Simulation summary

Zn2Sb2O7 in C2/c, on the lattice of Zn2V2O7
functional: hybrid DFT (HSE06)
calculated energy band gap: 2.66 eV

Ti2MgO4 in Cmcm
functional: DFT (r2SCAN)
cell volume per atom: 9.7 Å³/atom

AuRbSe in Cmcm
functional: DFT-LDA
cell volume per atom: 29.6 Å³/atom
lab value: volume = 31.76 Å³/atom (diffraction)

Bi2CaLi4 in R-3m
functional: DFT (PBEsol)
calculated density: 5.127 g/cm^3
mean NN distance: 2.861 Å
unit cell dimension a: 4.733 Å
cell parameter along the c axis: 24.34 Å
average of the 10 shortest interatomic distances from the Bi site: 3.032 Å

AlB6N4P3 in R3m, (0001) in-plane biaxial strain of -1.5%
functional: GFN1-xTB (tight binding)
energy difference ΔE with respect to the unstrained lattice: 5.979 meV per atom
average in-plane stress (tensile positive): -7.028 GPa

Al3Ga2In2As7 in R3m, at the lattice parameters of In2Ga2Al3P7
functional: PBE0-1/3+SOC
calculated minimum direct band gap: 2.520 eV

PtIr3Si4 in P4/mmm
functional: WC
DOS near E_F (about ±0.2 eV): 0.538 states/eV per atom

HgMgO2 in R-3m
functional: hybrid DFT (HSE06)
remark: without LO-TO splitting
highest phonon wavenumber at q = 0 (without LO–TO splitting): 699 cm-1

CaSbO2Cl in P21/m, (001) in-plane biaxial strain of -1%
functional: DFT (r2SCAN)
unit cell dimension a: 6.387 Å
unit-cell parameter b: 3.981 Å
cell parameter along the c axis: 7.677 Å
calculated density: 4.036 g/cm^3
mean NN distance: 2.216 Å
shortest bond length from O to its first coordination sphere: 1.963 Å

Ta2BaS6 in P-31m
functional: hybrid DFT (HSE06)
remark: without LO-TO splitting
highest phonon wavenumber at q = 0 (without LO–TO splitting): 402 cm-1

RhMn in Pm-3m, +2.4% biaxial (110) strain at constant perpendicular cell length
functional: HSEsol
magnetic moment per atom: 2.49 μ_B/atom

AlB2-type Zn2Sc, (0001) in-plane biaxial strain of -1%
functional: DFT-LDA
DOS near E_F (about ±0.2 eV): 0.714 states/eV per atom
Fermi velocity averaged over the Fermi surface: 4.566 10⁵ m/s
energy difference ΔE with respect to the unstrained lattice: 2.261 meV per atom
average in-plane stress (tensile positive): -2.584 GPa

Zn4MgSe3Te2 in R3m, (0001) in-plane biaxial strain of +1%
functional: PET-OMat-S (machine-learned potential)
cell volume per atom: 27.2 Å³/atom

Sr2AlO3H in I4mm, at 6 GPa
functional: DFT (PBEsol)
remark: without LO-TO splitting
highest phonon wavenumber at q = 0 (without LO–TO splitting): 1006 cm-1

rhombohedral tungsten disulfide, under uniaxial strain of -2.4% in the [1-100] direction
functional: optB86b-vdW
cell volume per atom: 17.7 Å³/atom
lab value: unstrained WS2 (R3m): volume = 17.74 Å³/atom (diffraction)

TiNbV4 in F-43m, on the lattice of TiNbCr4
functional: DFT (PBEsol)
DOS near E_F (about ±0.2 eV): 1.557 states/eV per atom